When H4V2Zr (space group I41/a) is calculated with BLYP, the volume per atom is 8.7 A^3/atom. When CoNb2Ru3Ti2 (space group Fmmm) is calculated with DFT-PBEsol, the volume per atom is 14.6 A^3/atom. As measured, InSb (F-43m) has a volume of 33.98 Å³/atom (diffraction). We ran DFT-PBE on zinc-blende InSb (space group F-43m) and found that its volume per atom is 36.9 A^3/atom. We ran optB88-vdW on Ga2In4Se5Te (space group Cm) and found that its volume per atom is 30.6 A^3/atom. Measurements on InP (F-43m) find a volume of 25.03 Å³/atom (diffraction). When indium phosphide (InP) is calculated with DFT-PBEsol, the volume per atom is 25.3 A^3/atom. In the lab, InN (P63mc) shows a volume of 15.39 Å³/atom (diffraction). We ran DFT-PBE on InN (space group F-43m) and found that its volume per atom is 16.1 A^3/atom. When BaN2O12Si6Sr2 (space group P-3) is calculated with DFT-PBEsol, the volume per atom is 13.0 A^3/atom. When ordered Si0.25Ge0.75 (space group R3m) is calculated with PET-MAD-S 1.6 (machine-learned potential), the volume per atom is 22.1 A^3/atom. Experimentally, GaAs (F-43m) has a volume of 22.59 Å³/atom (diffraction). We ran DFT-PBEsol on gallium arsenide (GaAs) and found that its volume per atom is 23.0 A^3/atom. When ordered Na0.75Li0.25F (space group Pm-3m) is calculated with DFT-PBEsol, the volume per atom is 11.5 A^3/atom. When CaF6MgRb2 (space group Fm-3m) is calculated with DFT-PBE, the volume per atom is 16.0 A^3/atom. We ran DFT-PBE on TiCoSi (space group P-62m) and found that its volume per atom is 13.0 A^3/atom.